DFT results

We ran WC on SrGeN$_{2}$ (I-42d) and found that its calculated band gap is 2.48 eV.
We ran SevenNet-0 (machine-learned potential) on TaPtAl (F-43m) and found that its formation energy is -0.65 eV per atom.
We ran HSEsol on alpha-FeSi$_{2}$ (-2% uniaxial strain along [001]) and found that its volume is 11.7 Å³ per atom. In the lab, unstrained FeSi2 (P4/mmm) shows a volume of 12.88 Å³/atom (diffraction).
When D022 NbPd3 (I4/mmm) (-1.5% biaxial strain in the (110) plane) is calculated with optB86b-vdW, the density of states within about 0.2 eV of the Fermi level is 0.488 states/eV per atom, the mean Fermi velocity is 4.485 10⁵ m/s, the energy relative to the unstrained cell is 8.679 meV/atom and the mean in-plane stress, positive in tension is -6.067 GPa.
When Zr2NbC2N (I4/mmm) is calculated with MACE-MPA-0 (machine-learned potential), the volume is 12.3 Å³ per atom.
We ran r²SCAN+rVV10 on orthorhombic CuGeO$_{3}$ (-1% biaxial strain in the (001) plane) (remark: not the ground state) and found that its largest spin moment on one atom is 0.686 μB.
We ran PBEsol on InGaS2 (C2/c) and found that its calculated band gap is 0.35 eV.
We ran N12 on V$_{3}$W$_{5}$ (Im-3m) and found that its density of states within about 0.2 eV of the Fermi level is 0.558 states/eV per atom.
We ran HSE06 on Ge2ZrTiO8 (Imm2) and found that its volume is 10.4 Å³ per atom.
When Be$_{2}$ZnCdS$_{4}$ (Pc) is calculated with HSEsol, the lowest optical phonon at the zone centre (negative if imaginary) is 68.62 cm⁻¹.
When Hf$_{2}$Cl$_{4}$IBr$_{3}$ (P1) is calculated with HSE06+D3, the volume is 33.4 Å³ per atom.
We ran r2SCAN on Hg4CdSe2Te3 (Imm2) and found that its lowest optical phonon at the zone centre (negative if imaginary) is 11.46 cm⁻¹.
When CuSc$_{3}$P$_{2}$Te$_{2}$ (P-4m2) is calculated with r2SCAN, the formation energy is -0.97 eV per atom.
When Fr$_{2}$NaTlF$_{6}$ (Fm-3m) is calculated with RS-DDH+SOC, the calculated band gap is 7.32 eV.
We ran mTASK on NaKCd2As2 (P4mm) and found that its mean electron effective mass is 0.25 electron masses.
When HfPdZnSi$_{2}$ (I-4m2) is calculated with optB88-vdW, the volume is 15.6 Å³ per atom.
When Ti$_{3}$Mo$_{2}$Pt (P4/mmm) is calculated with PBEsol (remark: without LO-TO splitting), the highest zone-center phonon frequency is 298 cm⁻¹.
We ran HSE06 on CuInTe2 (I-42d) (-1.5% biaxial strain in the (110) plane, other dimensions held) (remark: without LO-TO splitting) and found that its highest zone-center phonon frequency is 180 cm⁻¹.
When Ba$_{2}$CN$_{2}$BrI (Cm) is calculated with SCAN, the mean electron effective mass is 0.46 electron masses.
When CSi$_{3}$ (P2/m) is calculated with PBEsol, the density of states within about 0.4 eV of the Fermi level is 0.186 states/eV per atom and the highest zone-centre vibration of the computed cell is 827.1 cm⁻¹.
We ran PET-OMAD-S (machine-learned potential) on CSi$_{5}$ (I-4m2) and found that its formation energy is 0.19 eV per atom.
When Ag5Cu3 (P4/mmm) (-1.5% uniaxial strain along [110]) is calculated with r2SCAN, the lattice constant a is 2.847 Å, the lattice constant c is 14.88 Å, the density is 10.06 g/cm³, the mean distance to the nearest neighbour is 2.658 Å, the shortest distance from Ag to its first shell of neighbours is 2.687 Å and the longest distance from Ag to its first shell of neighbours is 3.210 Å.
When HfZr$_{2}$MoN$_{4}$ (P3m1) is calculated with PBEsol (remark: without LO-TO splitting), the highest zone-center phonon frequency is 619 cm⁻¹.
When BaMnSi (P4/nmm) is calculated with LDA, the density of states within about 0.2 eV of the Fermi level is 1.135 states/eV per atom, the spin polarisation near the Fermi level is -34.84 % and the largest spin moment on one atom is 2.293 μB.
We ran LDA on Ga$_{3}$Al$_{2}$N$_{2}$Sb$_{3}$ (I-4m2) and found that its density of states within about 0.2 eV of the Fermi level is 0.333 states/eV per atom.
When LaAuGa$_{6}$ (P4/mmm) (at 10 GPa) is calculated with r²SCAN+SOC, the calculated band gap is 0.00 eV.
We ran PET-OMat-S (machine-learned potential) on SnGe$_{7}$ (Pmm2) and found that its mean lattice thermal conductivity at 300 K is 21.16 W/(m K) and its mean lattice thermal conductivity at 300 K with a single isotope of each element is 22.78 W/(m K). In experiments on Ge0.875Sn0.125 (alloy, Fd-3m), the thermal conductivity is 5.2 W/(m K) (film, 700 nm, 295 K, Raman thermometry).
We ran r2SCAN on TaPd$_{2}$Ni (P4/mmm) (-2.4% biaxial strain in the (001) plane) and found that its density of states within about 0.2 eV of the Fermi level is 1.195 states/eV per atom, its mean Fermi velocity is 2.037 10⁵ m/s, its spin polarisation near the Fermi level is 49.52 %, its largest spin moment on one atom is 0.310 μB, its energy relative to the unstrained cell is 18.14 meV/atom and its mean in-plane stress, positive in tension is -8.740 GPa.
We ran r2SCAN on Zn$_{3}$Ge$_{3}$P$_{3}$Sb$_{2}$As (Cm) and found that its mean distance from As to its 4 nearest neighbours is 2.549 Å and its mean distance from Sb to its 4 nearest neighbours is 2.681 Å.
We ran r²SCAN0 on MgSbSe$_{2}$Br (C2/m) and found that its calculated smallest direct gap is 3.084 eV.
When Zr$_{2}$AgAs$_{4}$ (P-4m2) is calculated with r2SCAN, the formation energy is -0.76 eV per atom.
We ran r2SCAN on Ti$_{6}$Ru$_{2}$CoNiCu$_{2}$ (I4mm) and found that its density of states within about 0.4 eV of the Fermi level is 0.888 states/eV per atom and its highest zone-centre vibration of the computed cell is 307.0 cm⁻¹.